First-principles data

In the lab, Ta3N5 (orthorhombic, Cmcm) shows an ionisation energy of 6.2 eV (nanostructure, UPS). With r2SCAN+rVV10, we obtain for the (110) surface of Ta3N5 (Cmcm) an ionization potential (IP) of 5.73 eV.

With r2SCAN, we obtain for the (001) face of Li4BaSrCaSi2N6 (C2) an ionization potential (IP) of 1.84 eV.